[PBE] Ge3Si2C (space group P3m1): ΔHf = 0.39 eV/atom
[HSE06@PBE] beta-trisilicon tetranitride, external pressure of 7.5 GPa: theoretical band gap = 5.88 eV [experiment: Si3N4 (amorphous) at ambient pressure: band gap 5.0 eV (298 K)]
[PET-OMat-S (machine-learned potential)] RhCu3 (space group No. 65): mean atomic volume = 12.5 Å^3/atom
[r2SCAN] trilithium tantalate (space group No. 31): theoretical minimum direct band gap = 6.083 eV [experiment: Li3TaO4 (alloy, Fm-3m): smallest direct gap 4.95 eV (diffuse reflectance)]
[r2SCAN] PdTiSi2 (space group No. 31): average DOS within approximately ±0.2 eV of the Fermi level = 0.403 states/eV per atom
[SevenNet-l3i5+D3(BJ) (machine-learned potential)] Mg7S5Se2 (space group No. 119): polycrystalline shear modulus in the Voigt-Reuss-Hill approximation = 16.77 GPa, E_Hill = 45.83 GPa, elastic tensor component C11 = 84.85 GPa, elastic tensor component C12 = 36.37 GPa, elastic tensor component C13 = 50.24 GPa, elastic tensor component C33 = 70.32 GPa
[SevenNet-l3i5 (machine-learned potential)] Al2GeSiO7 (space group No. 8): ΔHf = -2.53 eV/atom
[PET-OMAD-S (machine-learned potential)] silver indium diselenide (space group No. 129), +3% equibiaxial strain in (001): strain energy Es = 11.90 meV per atom, ⟨σ∥⟩ (tension positive) = 2.783 GPa
[PBEsol] Cu3S2Se (space group No. 187), [0001] axis strained uniaxially by -1.2%: lattice parameter along the a axis = 3.801 Å, c = 16.36 Å, mass density = 5.415 g cm⁻³, avg. NN distance rNN = 2.234 Å, minimum first-shell coordination distance d_min of S = 2.195 Å, longest S–neighbour distance in the first coordination sphere = 2.294 Å
[r2SCAN] Hf2Ti5N7 (space group No. 12), C2/m site ordering, fraction of unlike pairs = 48%: mean atomic volume = 10.2 Å^3/atom
[PBEsol] Mo7CrN8 (space group No. 156): lattice parameter along the a axis = 5.646 Å, c = 5.562 Å, mass density = 9.039 g cm⁻³, avg. NN distance rNN = 2.098 Å
[PBE+SOC] ordered K0.5Rb0.5Au (space group No. 225), -2.4% equibiaxial strain in (001): theoretical band gap = 0.00 eV
[r2SCAN] La2RuAlO6 (space group No. 148), [0001] axis strained uniaxially by -1.5%: magnetic moment per atom = 0.10 Bohr magnetons per atom
[LAK] Cd4SnSiO8 (space group No. 216): mean atomic volume = 13.3 Å^3/atom
[MACE-MPA-0 (machine-learned potential)] palladium(IV) oxide (space group No. 141) (remark: without LO-TO splitting): ω_max(Γ) = 498 1/cm
[PBE] Pb2HfRuO6 (space group No. 123), external pressure of 9 GPa: average DOS within approximately ±0.2 eV of the Fermi level = 0.323 states/eV per atom, maximum local spin moment = 0.800 μ_B
[PBEsol] ordered Zr0.5Hf0.5O2 (space group No. 115): theoretical minimum direct band gap = 4.250 eV
[PBEsol] MgZn2O3 (space group No. 156), P3m1 site ordering, fraction of unlike pairs = 33%: mass density = 4.738 g cm⁻³, avg. NN distance rNN = 1.973 Å, lattice parameter along the a axis = 3.256 Å, c = 15.50 Å
[PBE] indium oxide chloride, sheet, under an in-plane biaxial strain of -1.2% (remark: without LO-TO splitting): ω_max(Γ) = 614 1/cm
[PBE] Sr2NiTeO6 (space group No. 87), [001] axis strained uniaxially by +1% (remark: not the ground state): maximum local spin moment = 1.548 μ_B, strain energy Es = 0.506 meV per atom, uniaxial stress σ (positive in tension) = 1.227 GPa
[r2SCAN] HfReS2Se2 (space group No. 156): average DOS within approximately ±0.4 eV of the Fermi level = 0.387 states/eV per atom
[PBE] Cs2PdC2 (space group No. 164), external pressure of 2 GPa: volume change = -7.527 %
[PBE+U] V4InO10 (space group No. 12): maximum local spin moment = 0.520 μ_B
[PBE] PbSiGe2 (space group P-4m2) (remark: doubtful): average DOS within approximately ±0.2 eV of the Fermi level = 0.091 states/eV per atom